Simulation summary

## MoO6Re (P4/mmm), biaxially strained by -2% in the (001) plane
LDA results
remark: doubtful
minimum distance from Re to its nearest neighbors: 1.816 angstrom

## CdS3SeZn3 (Pm), biaxially strained by +0.5% in the (001) plane
PET-MAD-S 1.6 (machine-learned potential) results
mean atomic volume: 22 Å³ per atom

## B6Ga2Ni21 (Fm-3m)
PBE results
net magnetic moment μ: 0.0 Bohr magnetons per atom

## Al4Cu3Ni5 (P3m1), at 5 GPa
MACE-MPA-0 (machine-learned potential) results
mean atomic volume: 12 Å³ per atom

## Ba2O9SrTi3 (P4mm), biaxially strained by -2.4% in the (001) plane
PBEsol results
mean atomic volume: 12 Å³ per atom

## O5SnW (I4mm), at 3 GPa
PBEsol results
calculated min. direct gap: 2.535 eV

## C3N4Ti7 (I4mm), at 1.5 GPa
PBEsol results
volume change: -0.517 %

## C11b Si2W
LAK results
mean atomic volume: 13 Å³ per atom
measured: volume = 13.48 Å³/atom (diffraction)

## S3SeTiW (P3m1)
PBE+D3(BJ) results
remark: doubtful
near-Fermi-level density of states (DOS, window half-width ≈ 0.2 eV): 0.277 states/eV per atom

## Se4TaW, nanosheet, in-plane uniaxial ε = +2%, ⊥ shortest lattice translation, other dimensions kept constant
PBEsol results
near-Fermi-level density of states (DOS, window half-width ≈ 0.2 eV): 0.520 states/eV per atom

## MoSSe (Cm), +1.5% (100) biaxial strain, out-of-plane dimension fixed
GFN1-xTB (tight binding) results
remark: doubtful: it relaxed to a cell whose proportions differ from the given one's by over 8%
calculated min. direct gap: 0.816 eV

## fluorite-type CoSi2, biaxially strained by -0.8% in the (001) plane
vdW-DF2 results
remark: without LO-TO splitting
top zone-centre optical mode: 308 cm^-1

## HfZr2TiSi4 (Pm), +2% uniaxial strain along [001]
PET-OMat-S (machine-learned potential) results
mean atomic volume: 17 Å³ per atom

## AlInN4Sc2 (I-4m2)
PBE results
calculated band gap Eg: 1.5 eV

## Co2Si (Pnma)
PBEsol results
near-Fermi-level density of states (DOS, window half-width ≈ 0.4 eV): 0.967 states/eV per atom
spin polarization ratio near the Fermi energy: -4.94 %
maximum spin magnetic moment on a single atom: 0.287 μB

## NbSe4W (P-6m2), biaxially strained by -1.2% in the (0001) plane
PBEsol results
near-Fermi-level density of states (DOS, window half-width ≈ 0.2 eV): 0.459 states/eV per atom

## O3Sc2 (R-3c)
PBEsol results
remark: without LO-TO splitting
top zone-centre optical mode: 638 cm^-1
measured: O3Sc2 (Ia-3): highest zone-centre phonon = 669 cm⁻¹ (powder, Raman)

## Lu2N4O3Si3 (P-421m)
r2SCAN results
lowest zone-centre optic mode frequency (negative when imaginary): 60.28 cm^-1

## AlIn2N3 (P3m1)
PBE0 results
calculated min. direct gap: 1.838 eV

## AlCoCu2 (P4mm)
EAM (force field) results
remark: doubtful: it relaxed to a cell whose proportions differ from the given one's by over 8%
lowest zone-centre optic mode frequency (negative when imaginary): 159.1 cm^-1

## S5Te3W4 (Pm)
PBE+D3(BJ) results
remark: doubtful
electron effective mass: 0.77 m_e

## AgNb3 (Pm-3m)
r2SCAN results
calculated band gap Eg: 0.0 eV
measured: AgNb3 (phase not stated): band gap = 0 eV (a metal, no gap)

## AsNi12P2 (Pm)
PBE results
formation energy from the elements: -0.2 eV/atom

## GaN3ScY (P3m1)
LDA results
stiffness matrix element C13: 111.2 GPa
stiffness matrix element C33: 396.9 GPa
stiffness matrix element C44: 86.18 GPa

## C3Ge3Sn2 (P3m1)
PBE results
near-Fermi-level density of states (DOS, window half-width ≈ 0.2 eV): 0.313 states/eV per atom

## CMoTi (R3m)
r2SCAN results
mean atomic volume: 13 Å³ per atom

## Ga4S3Se (P3m1), biaxially strained by -0.75% in the (0001) plane
PBE+D3(BJ) results
remark: doubtful
electron effective mass: 0.56 m_e

## AlKO6Ru2 (Imm2), +1% (001) biaxial strain, out-of-plane dimension fixed
PBEsol results
remark: doubtful: the average over energy may be far from the value at the Fermi level itself, and can even change the other way
near-Fermi-level density of states (DOS, window half-width ≈ 0.2 eV): 0.657 states/eV per atom

## GeHfO8Ti2 (P2), biaxially strained by -1.2% in the (001) plane
PBEsol results
calculated min. direct gap: 2.923 eV

## Co4GeSi3 (R3), -3.6% (10-10) biaxial strain, out-of-plane dimension fixed
PBEsol results
mean NN distance: 2.264 angstrom
minimum distance from Si to its nearest neighbors: 2.253 angstrom
d_max from Si to its first coordination shell: 2.732 angstrom

## GeO6Zr2 (C222)
SevenNet-l3i5 (machine-learned potential) results
formation energy from the elements: -2.6 eV/atom

## AsB2Sb (P-4m2), lattice parameters set to B2SbP values
PBE results
stiffness matrix element C33: 275.8 GPa
stiffness matrix element C44: 135.0 GPa
Voigt-Reuss-Hill Poisson ratio ν_VRH: 0.206
longitudinal acoustic velocity (polycrystalline average): 7.080 km/s
aggregate shear-wave velocity VS: 4.306 km/s
θD from the mean sound velocity: 576.4 K